First-principles data

YVGe$_{3}$ [P6$_{3}$/mmc] was studied in PBE, from the Fermi surface, where its mean plasma energy ħω_p equals 2.57 eV.
Within a learned potential, quasi-harmonic to first order, on a structure that the potential relaxed and DFT didn't, BaAu$_{4}$As$_{12}$ [Im-3] is found to have an average linear thermal expansion coefficient at 300 K (machine-learning potential) of 8.5 10⁻⁶/K, a mean α$_{L}$ (ML potential, 300–1000 K) of 8.7 10⁻⁶/K, a mean Grüneisen constant at 300 K using a machine-learned force field of 1.18, a thermal pressure coefficient at 300 K from a machine-learning potential of 2.21 MPa/K, an a-axis CTE at 300 K (MLIP) of 8.5 10⁻⁶/K and a MLIP-predicted axial thermal expansion coefficient α$_{b}$ at 300 K of 8.5 10⁻⁶/K.
NbAsP [C2/m] was studied in r2SCAN, where its ρ$_{calc}$ equals 6.38 g/cm^3, its E$_{compound}$ − E$_{competing}$ phases equals 63 meV/atom, its E$_{coh}$ equals 4.89 eV atom⁻¹ and its DOS at the Fermi level equals 0.04 per eV per atom.
Within HSE06+D3, ScSeBr [Cmcm] is found to have an atomic volume of 27.0 Å³/atom.
Within r2SCAN+rVV10, KSbP$_{2}$S$_{6}$ [P2$_{1}$] is found to have a shear modulus G of 11.9 GPa and an E of 30.2 GPa.
Na$_{2}$Ca$_{3}$I$_{8}$ [R-3m] was studied in r2SCAN, where its ρ$_{calc}$ equals 3.60 g/cm^3, its E$_{compound}$ − E$_{competing}$ phases equals 22 meV/atom and its E$_{coh}$ equals 3.15 eV atom⁻¹.
Within r2SCAN, ThHfO$_{4}$ [P2$_{1}$/c] is found to have a ΔE$_{f}$ of -3.95 eV atom⁻¹.
Within r2SCAN, SrMgSn$_{2}$O$_{6}$ [R3] is found to have a magnetization M of 0.00 μ_B/atom.
CsGeTaS$_{5}$ [P1] was studied in r2SCAN, where its optical dielectric constant equals 5.83.
Cs$_{2}$PdCl$_{5}$ [P4/mmm] was studied in r2SCAN+rVV10, where its atomic volume equals 31.9 Å³/atom.
Within r2SCAN, Rb$_{2}$TeO$_{4}$ [Fd-3m] is found to have a magnetization M of 0.00 μ_B/atom.
K2CaGeCl6 [Fm-3m] was studied in the Bethe-Salpeter equation (on r2SCAN's bands), where its Bethe-Salpeter binding energy E$_{b}$ of the first singlet exciton equals 0.814 eV, its energy of the first bright exciton relative to the lowest singlet exciton equals 0.000 meV, its total oscillator strength of the lowest bright exciton equals 6.48 per nm³, its oscillator strength f of the lowest-energy bright exciton, maximized over light polarization equals 6.5 per nm³ and its exciton singlet–triplet splitting equals 1086.4 meV.
KBaCuO$_{3}$ [Imm2] was studied in PBE, where its maximum local magnetic moment equals 0.11 μ_B, its J$_{s}$ equals 0.04 T, its magnitude of the spin polarization at the Fermi level equals 80 % and its E(lowest non-FM order) − E(FM) equals 3 meV per magnetic atom.
Zn(BrO3)2 [P3] (wavelength: 532) was studied in at 532 nm, r2SCAN carried to HSE06's gap by Miller's rule, where its maximum phase-matched d$_{eff}$ at 532 nm equals 3.14 pm/V, its NLO FOM d²/n³ (phase-matched, 532 nm) equals 1.47 pm²/V², its powder SHG coefficient at 532 nm equals 4.31 pm/V and its maximum SHG coefficient d for parallel pump and harmonic polarizations at 532 nm equals 5.46 pm/V.
Within r2SCAN, RbB$_{5}$C [Pmc2$_{1}$] is found to have a ΔE$_{f}$ of -0.10 eV atom⁻¹.
Within r2SCAN, LuIr$_{2}$Si$_{2}$ [P4/nmm] is found to have a ΔE$_{f}$ of -1.09 eV atom⁻¹.
Within r2SCAN, NiSeS [Pmn2$_{1}$] is found to have a magnetization M of 0.00 μ_B/atom.
Ti$_{3}$Nb$_{3}$HgIn [Pmm2] was studied in r2SCAN, where its ΔE$_{f}$ equals -0.11 eV atom⁻¹.
Within linear response in r2SCAN, TiNb$_{8}$Ga [R3m] is found to have an electron-phonon coupling constant of 1.04.
CsAu$_{3}$S$_{2}$ [P-3m1] was studied in r2SCAN, where its ρ$_{calc}$ equals 7.26 g/cm^3, its E$_{compound}$ − E$_{competing}$ phases equals -35 meV/atom and its E$_{coh}$ equals 3.38 eV atom⁻¹.
K$_{5}$Ti$_{3}$O$_{6}$F$_{5}$ [P2$_{1}$/m] was studied in r2SCAN+rVV10, where its ΔE$_{f}$ equals -3.16 eV atom⁻¹.
Sc$_{4}$Zr$_{4}$Pt$_{7}$Cu [P-43m] (wavelength: 633, thickness: 10) was studied in PBEsol, from the optical spectrum, where its intraband plasma frequency equals 5.34 eV.
Within PBEsol, Reuss's bound at 300 K, PrCoO$_{3}$ [R-3c] is found to have a PBEsol Reuss bulk modulus K$_{R}$ at 300 K of 197.7 GPa. When PrCoO3 (Pnma) is measured, the bulk modulus is 168 GPa (295 K, lattice parameters under high pressure).
Y$_{3}$TcRuSi$_{3}$ [Cmc2$_{1}$] was studied in r2SCAN, from the Fermi surface, where its mean plasma energy ħω_p equals 2.36 eV.